| Formula | Symmetry | Case | Method | Remark | Result | lab value |
|---|---|---|---|---|---|---|
| AlGaHgSeTe3 | P1 | - | PBEsol+D3(BJ) | doubtful: it includes the strain energy of another functional's geometry | E_form -0.28 eV/atom | - |
| ZrPt2S3Se3 | Cm | - | rVV10 | doubtful | hole effective mass (harmonic mean over directions) 0.436 m0 | - |
| GaInNAs | Pmc2_1 | - | r2SCAN+rVV10 | doubtful: it includes the strain energy of another functional's geometry | E_form -0.30 eV/atom | - |
| PbK2Se2O8 | R-3m | -1.6% biaxial strain in the (11-20) plane | r2SCAN | - | c lattice constant 20.81 Å; crystallographic density Dx 4.871 g/cm^3; mean nearest-neighbour (NN) spacing 1.865 Å; minimum first-shell coordination distance d_min of O 1.636 Å; d_max from O to its first coordination shell 1.652 Å; out-of-plane strain normal to (11-20) 1.421 % | unstrained PbK2Se2O8 (R-3m): a = 5.706, c = 21.134 Å (298 K, powder X-ray diffraction) |
| MoNiCu | P-6m2 | - | PBEsol | - | N(E) within ~0.2 eV of EF 0.385 states/eV per atom; mean carrier speed at the Fermi energy 4.613 10⁵ m/s; G_VRH 111.3 GPa; modulus of elasticity (Hill average) 289.2 GPa; second-order elastic constant C11 416.9 GPa; second-order elastic constant C12 168.8 GPa | - |
| YPd3Ga4 | P4/mmm | - | PBEsol | - | cell volume per atom 17.8 Å³/atom | - |
| Nb3W5 | P-4m2 | - | r2SCAN | doubtful | N(E) within ~0.2 eV of EF 0.763 states/eV per atom | - |
| W2IrAg | Pmmm | - | rSCAN | doubtful: it includes the strain energy of another functional's geometry | E_form 0.28 eV/atom | - |
| Cs2SiGeH6 | Pm | - | MACE-MPA-0+D3(BJ) (machine-learned potential) | doubtful: it relaxed to a cell whose proportions differ from the given one's by over 8% | G_VRH 6.26 GPa; modulus of elasticity (Hill average) 16.39 GPa; νH 0.309; isotropic aggregate VP 2.704 km/s; shear sound speed (polycrystalline) 1.420 km/s; θD from elastic constants 174.4 K | - |
| Ca3BaSe4 | Cmmm | - | r2SCAN+rVV10 | doubtful | electron effective mass m* 0.41 m0 | - |
| CdHg2Zn2Se5 | R3m | +3.6% biaxial strain in the (0001) plane, other dimensions held | HSE06 | - | calculated energy band gap 0.68 eV | - |
| AlCuPt2 | P4mm | - | r2SCAN+SOC | - | N(E) within ~0.2 eV of EF 0.334 states/eV per atom; mean carrier speed at the Fermi energy 5.154 10⁵ m/s | - |